Simulation summary

Q: What does SevenNet-l3i5 (machine-learned potential) give for ordered Mg0.5Hg0.5Se0.5Te0.5 in R3m, No. 160?
A: The volume is 32.2 Å³ per atom.

Q: What does SevenNet-0 (machine-learned potential) give for ordered Cd0.5Zn0.5Te in P3m1, No. 156?
A: The volume is 32.9 Å³ per atom.

Task: estimate the DFT-PBEsol result for PbCdHgSeTe2 in Cm.
Answer: volume 32.4 Å³ per atom

Task: estimate the MACE-MPA-0 (machine-learned potential) result for Ir1 Ni1 Si2 in Pmc21, No. 26.
Answer: volume 13.3 Å³ per atom

Q: What does rSCAN give for Li1 Na1 Te4 Zn3 in P-43m, No. 215?
A: The volume is 27.6 Å³ per atom.

Task: estimate the rigid-ion Morse (force field) result for SnGeSi2O8 in Immm.
Answer: volume 9.5 Å³ per atom

Task: estimate the PET-OMat-S+D3(BJ) (machine-learned potential) result for S3 Sr2 in I41md, No. 109.
Answer: volume 24.3 Å³ per atom

Task: estimate the PET-OMat-S (machine-learned potential) result for N5 Sc3 Y2 in I4/mmm, No. 139.
Answer: volume 12.9 Å³ per atom

Task: estimate the SevenNet-0 (machine-learned potential) result for Fe1 In2 O4 in Fd-3m, No. 227.
Answer: volume 13.5 Å³ per atom

Task: estimate the PBE+D3(BJ) result for Mo1 Nb1 Se4 in Pmma, No. 51.
Answer: volume 20.3 Å³ per atom

Task: estimate the r²SCAN+D3(BJ) result for stibnite Sb2S3 in Pnma, No. 62.
Answer: volume 24.5 Å³ per atom
In experiments on it, the volume is 24.37 Å³/atom (diffraction).

Q: What does PET-OMat-S (machine-learned potential) give for ordered In0.6Ga0.4P0.4As0.6 in R3m, No. 160?
A: The volume is 26.1 Å³ per atom.

Task: estimate the MACE-MPA-0 (machine-learned potential) result for TaNbCo6 in Amm2.
Answer: volume 12.2 Å³ per atom

Task: estimate the DFT-PBEsol result for Co1 Fe1 in P21/m, No. 11.
Answer: volume 11.0 Å³ per atom
Experimentally, Co1 Fe1 (Pm-3m) has a volume of 11.66 Å³/atom (diffraction).

Task: estimate the DFT-PBE result for ordered Hf0.5Zr0.25Ti0.25O2 in I-42m, No. 121.
Answer: volume 11.2 Å³ per atom

Q: What does DFT (r2SCAN) give for Si3C in Imm2?
A: The volume is 14.8 Å³ per atom.

Task: estimate the PET-OMAD-S (machine-learned potential) result for Mo1 Si2 Ti1 in P21/m, No. 11 (remark: doubtful: it relaxed to a cell whose proportions differ from the given one's by over 8%).
Answer: volume 14.1 Å³ per atom

Task: estimate the DFT-PBE result for ordered MgSe0.75S0.25 in Pm-3m, No. 221.
Answer: volume 20.2 Å³ per atom

Q: What does PET-OMat-S (machine-learned potential) give for Co1 Ni2 Si6 in Fmmm, No. 69?
A: The volume is 13.0 Å³ per atom.

Task: estimate the MEAM (force field) result for L10 CoPd.
Answer: volume 12.9 Å³ per atom

Task: estimate the DFT-PBE result for ordered Sn0.75Ge0.25O2 in I-42m, No. 121.
Answer: volume 11.3 Å³ per atom

Q: What does PET-OMat-S (machine-learned potential) give for Br3 Cs1 Pb1 in I4/mcm, No. 140?
A: The volume is 42.0 Å³ per atom.
When Br3 Cs1 Pb1 (Pnma) is measured, the volume is 39.83 Å³/atom (diffraction).

Q: What does SevenNet-0 (machine-learned potential) give for perovskite MgGeO3 in Pnma?
A: The volume is 9.6 Å³ per atom.
As measured, MgGeO3 (C2/c) has a volume of 10.88 Å³/atom (293 K, diffraction).

Q: What does DFT-PBEsol give for Mn1 Se2 Zn1 in P3m1, No. 156?
A: The volume is 23.5 Å³ per atom.

Task: estimate the r²SCAN+D4 result for ordered Zn0.75Cd0.25Se in I-42m, No. 121.
Answer: volume 23.3 Å³ per atom

Q: What does DFT-PBEsol give for Pb1 Se1 Sn1 Te1 in R3m, No. 160?
A: The volume is 29.7 Å³ per atom.

Task: estimate the PET-OMat-S+D3(BJ) (machine-learned potential) result for ordered In0.6Ga0.4As0.6Sb0.4 in R3m, No. 160.
Answer: volume 28.8 Å³ per atom

Q: What does DFT-PBEsol give for As2 Ga3 P1 in P3m1, No. 156?
A: The volume is 21.8 Å³ per atom.

Q: What does DFT-PBEsol give for Fe2 S3 in R-3c, No. 167?
A: The volume is 13.3 Å³ per atom.

Q: What does MACE-MPA-0 (machine-learned potential) give for Ba1 Cu1 O2 in Cmcm, No. 63?
A: The volume is 17.0 Å³ per atom.

Q: What does DFT (LDA) give for Cr1 Mo1 O12 W2 in P4, No. 75?
A: The volume is 12.3 Å³ per atom.

Q: What does PET-OMat-S+D3(BJ) (machine-learned potential) give for S4 Sn1 Zr1 in P2/m, No. 10?
A: The volume is 22.3 Å³ per atom.